Calculated properties

Y4S3O4 (Amm2); DFT (PBEsol); calculated band gap: 1.93 eV
Ag2SrSiS4 (I222); r2SCAN meta-GGA; calculated band gap: 1.15 eV; vs measured: Ag2SrSiS4 (tetragonal, I-42m): band gap 2.08 eV
VYS4 (P-1), at 2 GPa; HSE06+D3; calculated band gap: 2.22 eV
Cs2Sb2STe3 (P1); HSE06 hybrid DFT; calculated band gap: 1.90 eV
AlSeH (P1); rVV10; calculated band gap: 1.83 eV
Al4CuPt2 (P4/mmm); HSE12; calculated band gap: 0.00 eV
calcium peroxide (C2/c); DD-PBE0; calculated band gap: 6.26 eV
Cu2YLaS4 (P-3m1), (11-20) in-plane biaxial strain of -0.75%; M11; calculated band gap: 7.74 eV
ZrCu2Cl6 (R3); r2SCAN+rVV10; calculated band gap: 1.87 eV
Mg2Sc2Cu (I4/mmm), -1.5% uniaxial strain along [100], other dimensions held; DFT (PBEsol); calculated band gap: 0.00 eV
ScVO4 (P2/c), at 12 GPa; r2SCAN+D3(BJ); calculated band gap: 2.18 eV; vs measured: ScVO4 (I41/amd) at ambient pressure: optical gap 3.49 eV (77 K, lowest band of the luminescence excitation spectrum)
PtPb3SeTe3 (R3m); HSE06 hybrid DFT; calculated band gap: 0.00 eV
AgK2Cs3Sb2 (R-3m), (0001) in-plane biaxial strain of -3%; HSE06 hybrid DFT; calculated band gap: 1.73 eV
Mg3CaAs2N6 (P1); HSE06 hybrid DFT; calculated band gap: 3.91 eV
Cr3Ta4 (P6/mmm), uniaxially strained by +2.4% along [0001]; HSE06 hybrid DFT; calculated band gap: 0.00 eV
Sc2Lu2S4BrCl3 (Fmm2); r2SCANh; calculated band gap: 3.14 eV
CsSbBr6 (R-3), lattice fixed to that of CsSbCl6; HSE06 hybrid DFT; calculated band gap: 2.13 eV
AgPt2Ta (P4/mmm); HSE06 hybrid DFT; calculated band gap: 0.00 eV
Ca2AuAs (Fm-3m), on the lattice of Ca2AuSb; revM11; calculated band gap: 3.69 eV
SrTa2O6 (P-31m); HSE06 hybrid DFT; calculated band gap: 5.53 eV; vs measured: SrTa2O6 (orthorhombic, Pnma): band gap 4.4 eV
Zn3Ag2 (R-3m); HSE06 hybrid DFT; calculated band gap: 0.00 eV
TiSiC2 (R3m), uniaxially strained by +1% along [0001]; HSE06 hybrid DFT; calculated band gap: 2.04 eV
phosphorus(V) fluoride (P6_3/mmc), at 1.5 GPa; HSE06+D3; calculated band gap: 10.16 eV
Hf3Te2 (I4/mmm); r2SCAN-L; calculated band gap: 0.00 eV
Y2Se3 (C2/c), on the lattice of Sc2Se3; HSE06 hybrid DFT; calculated band gap: 1.25 eV
In2Au2Ca (I4/mmm); HSE06 hybrid DFT; calculated band gap: 0.00 eV
CaGeTe2 (P4/mmm); DFT (PBEsol); calculated band gap: 0.72 eV
TaPd4 (I4/m); PBEsol+SOC; calculated band gap: 0.00 eV
SrCaZrPbO6 (R3); evGW0@PBEsol; calculated band gap: 3.86 eV
AuSbS2 (Pm); PBE0; calculated band gap: 1.99 eV
potassium thiotellurite (Cc); HSE06 hybrid DFT; calculated band gap: 3.19 eV
Al2O3 (P63/mmc); DFT-LDA; calculated band gap: 4.38 eV; vs measured: Al2O3 (α (sapphire), R-3c): band gap 8.8 eV